Computed values

When tetragonal InRh₂Ta₂ in #139 is calculated with HSE06, the energy of formation is -0.61 eV/atom.
When tetragonal In₈Bi₂NiCu in #139 is calculated with r2SCAN, the density is 7.814 g/cm³, the mean distance to the nearest neighbour is 2.787 Å, the lattice constant a is 6.324 Å, the lattice constant c is 15.50 Å, the mean distance from Ni to its 8 nearest neighbours is 2.694 Å and the mean distance from Cu to its 8 nearest neighbours is 2.743 Å.
When orthorhombic Al₂BAs₃ in #44 (biaxially strained by -0.5% in the (100) plane) is calculated with PBEsol, the calculated smallest direct gap is 0.917 eV.
We ran LDA on hexagonal ZrScN in #187 and found that its density of states within about 0.2 eV of the Fermi level is 0.359 states/eV per atom.
We ran HSE12 on cubic GaCr₃ in #225 and found that its lowest optical phonon at the zone centre (negative if imaginary) is 163.4 cm⁻¹.
We ran r2SCAN on monoclinic Sn₂Pb₂Te₂SSe in #8 (remark: doubtful) and found that its hole mass (harmonic mean over directions) is 0.134 m_e.
When monoclinic Ti₃ZrHf₂N₆ in #12 (uniaxially strained by +0.8% along [100]) is calculated with r2SCAN, the volume is 10.7 Å³/atom.
We ran PBEsol on tetragonal indium arsenide in #136 (remark: without LO-TO splitting) and found that its top optical phonon is 231 cm-1. Experiment gives InAs (F-43m) a highest zone-centre phonon of 215 cm⁻¹ (polycrystal, far-infrared reflectivity).
We ran r2SCAN on MgZrZn in P4/nmm and found that its calculated band gap is 0.00 eV.
When Sr2Pd3Ge in R-3m is calculated with MACE-MPA-0 (machine-learned potential), the shear modulus (Hill average) is 28.06 GPa, the Young's modulus (Hill average) is 74.23 GPa, the elastic constant C11 is 116.1 GPa, the elastic constant C12 is 38.78 GPa, the elastic constant C13 is 47.65 GPa and the elastic constant C33 is 130.4 GPa.
We ran r2SCAN+SOC on L12 NiPt₃ in #221 (remark: doubtful: the run may have ended in a false, metastable or unconverged electronic or spin state) and found that its net moment is 0.42 μB/atom.
We ran r2SCAN on hexagonal GaPdHf in #187 and found that its density is 11.61 g/cm³, its mean distance to the nearest neighbour is 2.676 Å, its lattice constant a is 4.393 Å, its lattice constant c is 3.036 Å and its mean distance from the Hf site to its 14 nearest neighbours is 2.967 Å.
We ran PET-OMat-S (machine-learned potential) on Sr2SeH2 in I4/mmm (+6.75% shear strain between [110] and [001]) and found that its energy relative to the unstrained cell is 4.101 meV/atom and its shear stress is 1.022 GPa.
We ran PBEsol on tetragonal Ru₃Ti₂Zr in #123 and found that its energy of formation is -0.68 eV/atom.
When tetragonal Bi₂SnZn in #122 (uniaxially strained by -1.5% along [001]) is calculated with r2SCAN, the volume is 34.6 Å³/atom.
When YGaSe3 in R3m is calculated with rev-vdW-DF2 (remark: doubtful: the gap is so narrow that the bands may be inverted), the mean electron mass is 0.15 m_e.